Simulation summary

Crystal & Symmetry & System & observed & Functional & Average volume per atom [Å3/atom] \\
\hline
AgAlS$_{2}$ & P3m1, #156 & - & volume 18.14 Å³/atom (diffraction) & r²SCAN+D3(BJ) & 18.0 \\
TaCoRh & C2/m & -1% biaxial strain in the (001) plane & - & r2SCAN & 13.6 \\
In$_{5}$GaAs$_{2}$P$_{4}$ & C2, #5 & - & - & PET-OMAD-S (machine-learned potential) & 25.3 \\
ordered HgTe$_{0.25}$S$_{0.75}$ & P-43m, #215 & - & - & Stillinger-Weber (force field) & 27.1 \\